DFT results

crystal; space group; case; functional; calculated bandgap energy [eV]; experiment
monoclinic Y3Ga2InN6; No. 12; -; HSE06; 1.2; -
rhombohedral InAl4As4P; No. 160; -; HSEsol; 1.4; -
ZnTe; -; +0.5% strain applied along the [111] axis; GLLB-SC; 1.9; unstrained ZnTe (F-43m): band gap 2.26 eV
trigonal KYS2; No. 164; -; PBEsol; 2.3; KYS2 (R-3m): band gap 4.01 eV (doped, band edge in photoluminescence excitation)
Rb2HfBr4I2; C2/m; -2.4% uniaxial strain along [010]; HISS; 4.3; -
monoclinic GaAl3N3P; No. 8; (010) biaxial strain, ε = -1.5%; PBEsol; 0.0; -
tetragonal Fr2NaGaCl5F; No. 107; -; WC; 3.0; -
cubic perovskite CsCaBr3; No. 221; -0.5% strain applied along the [001] axis; LDA; 4.1; -
tetragonal LaVO4; I41/amd; at 4.5 GPa; DD-r²SCANH+SOC; 5.6; LaVO4 (monoclinic monazite, P21/c) at ambient pressure: band gap 3.5 eV (powder)
Hf2ZrVN4; P3m1; on the lattice of Hf2ZrTaN4; WC; 0.0; -
tetragonal GeNi3Si2; No. 99; -; HSE06; 0.0; -
monoclinic Sc4CB; No. 10; fixed Sc4CN cell; r2SCAN; 0.0; -
orthorhombic SrO3; No. 41; under 5 GPa pressure; r2SCAN; 3.0; -
L12 ZrRh3; -; -; r2SCAN; 0.0; -
cubic Ba2RuH6; No. 225; -; HSE06; 3.1; -
trigonal IrPt2Al2; No. 164; -; PBEsol; 0.0; -